1. Sr<sub>4</sub>Ca [#166]: DFT-PBEsol lowest optical phonon at the zone centre (negative if imaginary) 71.29 cm⁻¹
2. ReWS<sub>3</sub>Te [#156]: rVV10 lowest optical phonon at the zone centre (negative if imaginary) 19.39 cm⁻¹
3. Cu<sub>3</sub>AsSe<sub>4</sub> [#121], +1.6% uniaxial strain along [001]: PET-OMAD-S (machine-learned potential) lowest optical phonon at the zone centre (negative if imaginary) 61.54 cm⁻¹
4. ZnSiAs<sub>2</sub> [#160]: DFT-PBEsol (remark: metallic, and in good metals electrons carry most of the heat; the lattice part leaves out scattering by electrons, so may be too high) lowest optical phonon at the zone centre (negative if imaginary) 61.36 cm⁻¹, mean lattice thermal conductivity at 300 K 15.08 W/(m K), lattice thermal conductivity across the c axis at 300 K 16.52 W/(m K), lattice thermal conductivity along the c axis at 300 K 12.20 W/(m K), mean lattice thermal conductivity at 300 K with a single isotope of each element 15.39 W/(m K) [measured: ZnSiAs2 (I-42d): thermal conductivity 0.14 W/(cm K) (300 K), thermal conductivity 14 W/(m K) (300 K), thermal conductivity 14 W/(m K) (298 K)]
5. WLuMgCaO<sub>6</sub> [#8]: SevenNet-0 (machine-learned potential) lowest optical phonon at the zone centre (negative if imaginary) 94.78 cm⁻¹
6. Hf2IrPd [I4/mmm]: DFT-HSE06 lowest optical phonon at the zone centre (negative if imaginary) 43.97 cm⁻¹
7. AuSCl [#2]: optPBE-vdW lowest optical phonon at the zone centre (negative if imaginary) 52.89 cm⁻¹
8. Ga<sub>5</sub>In<sub>3</sub>Se<sub>5</sub>S<sub>3</sub> [#156], +1.5% biaxial strain in the (0001) plane, other dimensions held: rVV10 lowest optical phonon at the zone centre (negative if imaginary) 12.34 cm⁻¹
9. InYOSe<sub>2</sub> [#129]: DFT-PBEsol lowest optical phonon at the zone centre (negative if imaginary) 25.22 cm⁻¹
10. In<sub>2</sub>Al<sub>2</sub>PAs<sub>3</sub> [#12]: DFT-PBEsol lowest optical phonon at the zone centre (negative if imaginary) 61.47 cm⁻¹
11. tetradymite-type Bi<sub>2</sub>Te<sub>2</sub>Se, -3% uniaxial strain along [1-100]: r2SCAN+D3(BJ) lowest optical phonon at the zone centre (negative if imaginary) 36.85 cm⁻¹
12. Sc<sub>2</sub>Bi<sub>2</sub>STe<sub>5</sub> [#160]: rVV10 lowest optical phonon at the zone centre (negative if imaginary) 17.96 cm⁻¹
13. Al<sub>2</sub>Co<sub>2</sub>Si [#164]: DFT-PBEsol lowest optical phonon at the zone centre (negative if imaginary) 229.0 cm⁻¹, resistivity from phonons at 300 K (in the basal plane) 9.761 μΩ cm, resistivity from phonons at 300 K (along c) 14.78 μΩ cm, electron-phonon coupling constant λ 0.223, electrons' mean free path at 300 K 9.956 nm
14. LiO<sub>8</sub> [#8], +3% shear strain between [010] and [100]: DFT-r2SCAN lowest optical phonon at the zone centre (negative if imaginary) 35.48 cm⁻¹
15. Rh<sub>6</sub>Mg<sub>2</sub>C [#225]: DFT-PBEsol lowest optical phonon at the zone centre (negative if imaginary) 105.9 cm⁻¹, electron-phonon coupling constant λ 0.245, electrons' mean free path at 300 K 7.757 nm
16. WZr<sub>4</sub> [#87]: DFT-HSE06 lowest optical phonon at the zone centre (negative if imaginary) 69.13 cm⁻¹